Q: What does diffusion Monte Carlo give for BaH2 (Pnma) (on the r2SCAN structure)?
A: The binding energy per atom relative to free atoms is 2.84 eV atom⁻¹.

Q: What does mTASK give for frohbergite (iron ditelluride) (on the r2SCAN structure)?
A: The theoretical lowest direct bandgap is 1.11 eV.

Q: What does vdW-DF-cx give for potassium chloride (KCl)?
A: The E_form is -2.12 eV atom⁻¹.
In experiments on it, the formation enthalpy is -436 kJ/mol (NaCl type).

Task: estimate the r2SCAN result for rhombohedral perovskite cesium germanium triiodide.
Answer: E_form -0.94 eV atom⁻¹

Q: What does optB88-vdW give for CrB-type scandium monosilicide?
A: The volume is 18.1 Å³ per atom.

Task: estimate the revTPSS result for sodium iridate (Na2IrO3) (C2/m).
Answer: a-axis length 5.488 Å, lattice parameter b 9.490 Å, c-axis lattice parameter 5.595 Å and β 109.48 °
As measured, it has a = 5.427, b = 9.395, c = 5.614 Å (monoclinic honeycomb, single crystal, x-ray diffraction, on the paper's own axes).

Task: estimate the vdW-DF-cx result for B2 TiCo.
Answer: E_form -0.41 eV atom⁻¹
Experimentally, it has a formation enthalpy of -82.6 kJ/mol (298 K, direct synthesis calorimetry).

Q: What does vdW-DF-cx give for geikielite (magnesium titanate) (R-3)?
A: The E_form is -3.10 eV atom⁻¹.
As measured, it has a formation enthalpy of -1576.2 kJ/mol.